First-principles data

Compound  Space group  System  Theory  Remark  Highest zone-center phonon frequency [cm⁻¹]  lab value
HfO2  P42/nmc  -  DFT (PBE)  without LO-TO splitting  659  HfO2 (monoclinic, P21/c): highest zone-centre phonon = 774 cm⁻¹ (highest Raman-active mode, Raman spectroscopy)
lithium aluminide (LiAl)  No. 227  on the lattice of LiIn  MACE-MPA-0 (machine-learned potential)  without LO-TO splitting  259  -
GeSe  -  sheet, -1.5% biaxial strain in its plane  DFT (PBE)  without LO-TO splitting  228  -
zinc germanium nitride (ZnGeN2)  No. 160  on the lattice of ZnSiN2  DFT (PBEsol)  without LO-TO splitting  850  unstrained ZnGeN2 (Pna21): highest zone-centre phonon = 785.9 cm⁻¹ (single crystal, polarized micro-Raman)
Hg5Te3S2  I4/mmm  -  PET-OMAD-S (machine-learned potential)  without LO-TO splitting  200  -
ordered Sn0.5Si0.5O2  No. 65  +0.8% biaxial strain in the (001) plane  DFT (PBEsol)  without LO-TO splitting  811  -
CdZn2SSe2  No. 156  -  DFT (r2SCAN)  without LO-TO splitting  311  -
YAg2  No. 191  on the lattice of YGa2  DFT (r2SCAN)  without LO-TO splitting  307  -
BaAlAsO3F2  No. 190  -  SevenNet-l3i5 (machine-learned potential)  without LO-TO splitting  669  -
cubic lithium antimonide  -  -  DFT (PBE)  without LO-TO splitting  332  -
GaAlNP  No. 156  -2% biaxial strain in the (0001) plane  PET-OMAD-S+D3(BJ) (machine-learned potential)  without LO-TO splitting  543  -
inverse perovskite Sc3InN  -  -4.5% biaxial strain in the (001) plane  DFT (PBE)  without LO-TO splitting  581  -
LaAgO2  R-3m  +1% uniaxial strain along [0001]  DFT (PBEsol)  without LO-TO splitting  571  -
RbZnCO3F  P-6m2  -  SevenNet-l3i5 (machine-learned potential)  without LO-TO splitting  1437  -
Ti2PtZn  No. 123  -  MACE-MPA-0 (machine-learned potential)  without LO-TO splitting  223  -
Ru3IrO8  No. 65  -  GFN1-xTB (tight binding)  without LO-TO splitting  566  -
Ni2HgSi  No. 123  at 16 GPa  DFT (PBE)  without LO-TO splitting  357  -
ordered Hf0.5Zr0.5O2  No. 88  -  DFT (PBEsol)  without LO-TO splitting  699  -
SrHfP2  No. 166  at 2 GPa  SevenNet-l3i5 (machine-learned potential)  without LO-TO splitting  309  -
ordered In0.25Ga0.75Se  No. 156  -  PET-OMAD-S+D3(BJ) (machine-learned potential)  without LO-TO splitting  300  -
Cd2ZnCl6  -  isolated sheet, +1.2% biaxial strain in its plane  WC  without LO-TO splitting  256  -
MnHfSi  No. 194  -  MACE-MPA-0 (machine-learned potential)  without LO-TO splitting  371  -
BaCaSn2O6  No. 123  -  SevenNet-0 (machine-learned potential)  without LO-TO splitting  734  -
Sn3S5Se  No. 156  -  PBE+D3(BJ)  without LO-TO splitting  346  -